- Sb₂S₂Te [R3̄m], +1.5% biaxial strain parallel to (0001): optB86b-vdW calculated band gap Eg 0.60 eV
- BaAl₂Cd₂ [I4/mmm]: TM enthalpy of formation -0.14 eV/atom
- CuV2O6 [P-1], +1% uniaxial strain along [001], other dimensions held: HSEsol largest atomic spin magnetic moment 0.741 μB [experiment: unstrained CuV2O6 (triclinic, P-1): ordered moment 0.72 μB (for Cu, 0 K, powder neutron diffraction with NMR extrapolation)]
- TlPbGaF₆ [P3]: r2SCANh calculated smallest direct gap 5.574 eV
- V4MgC2Sb [P-6m2]: mBEEF N(E) within ~0.2 eV of EF 0.722 states/eV per atom
- HgCd2ZnTe4 [I-4]: MS-B86bl volume per atom 33.7 Å³/atom
- Zr₄AuCu [I422]: MS-PBEl enthalpy of formation -0.32 eV/atom
- Ba₂In₃Ge [R3̄m]: PET-MAD-S 1.6 (machine-learned potential) enthalpy of formation -0.54 eV/atom
- LaRhP [P-6m2]: r2SCAN-L N(E) within ~0.2 eV of EF 0.672 states/eV per atom, average Fermi velocity 4.088 10⁵ m/s
- SrCa₃Cu [Pm3̄m]: r²SCAN volume per atom 38.6 Å³/atom
- CoPdAgIn [Pmmm]: WC N(E) within ~0.2 eV of EF 0.922 states/eV per atom, average Fermi velocity 1.984 10⁵ m/s, spin polarization near the Fermi level -67.83 %, largest atomic spin magnetic moment 1.464 μB
- KZrF₅ [Immm], -1.5% biaxial strain in (001), no Poisson relaxation: SG4 ΔE vs. the undeformed cell 4.050 meV atom⁻¹, direction-averaged in-plane stress σip (positive for tension) -1.663 GPa
- Li₂BaSrSb₂ [P4̄m2]: r²SCAN electron effective mass 1.01 m0
- Ti₄GaGe [P4/mmm]: MACE-MPA-0 (machine-learned potential) (remark: without LO-TO splitting) highest-frequency Γ mode without LO–TO splitting 252 cm^-1
- spinel MgTi₂O₄, +1% biaxial strain parallel to (110): r²SCAN lowest zone-center optical phonon frequency (negative if imaginary) 182.1 cm^-1
- SnGe₇As₈Se₈ [P2]: r2SCAN+D3(BJ) electron effective mass 0.44 m0